compound & symmetry & system & theory & theoretical direct band gap [eV] & experiment \\
\hline
Al$_{4}$P$_{3}$Sb & #4 & same cell size and shape as Al$_{4}$SbAs$_{3}$ & HSE06 hybrid DFT & 1.009 & - \\
In3Al2NP4 & Imm2 & - & r2SCAN meta-GGA & 0.545 & - \\
Al$_{3}$AsInP$_{3}$ & #38 & 0.5 GPa & r2SCAN meta-GGA & 1.437 & - \\
lonsdaleite silicon & - & +1% (11-20) biaxial strain & SCC-DFTB (tight binding) & 1.014 & unstrained Si (phase not stated): smallest direct gap = 3.4 eV (4 K) \\
Cd$_{2}$MgSe$_{4}$Zn & #156 & - & HSE06 hybrid DFT & 1.905 & - \\
Ga2AlSb3 & I-4m2 & +3.6% uniaxial strain along [100], other dimensions held & SCAN0 & 1.203 & - \\
As$_{6}$BGa$_{4}$In & #156 & same cell size and shape as InGa$_{4}$BP$_{6}$ & r²SCAN0 & 1.132 & - \\
Mg2ZnO3 & Cc & -1.2% biaxial strain in the (001) plane & DD-r²SCANH & 5.918 & - \\
Cu2Ga2Se3S & C2 & at 1 GPa & GW (G0W0 from HSE06) & 1.588 & CuGaS0.5Se1.5 (alloy, I-42d) at ambient pressure: band gap = 1.87 eV (experimental value quoted from Samanta) \\
CsKSe & #131 & same cell size and shape as CsKS & PBEsol+D3(BJ) & 1.894 & - \\
CsNaO$_{2}$Zn & #15 & - & DD-r²SCANH & 5.157 & - \\
ZnGa2ZrN4 & I-4 & - & GW (G0W0 from HSE06) & 4.332 & - \\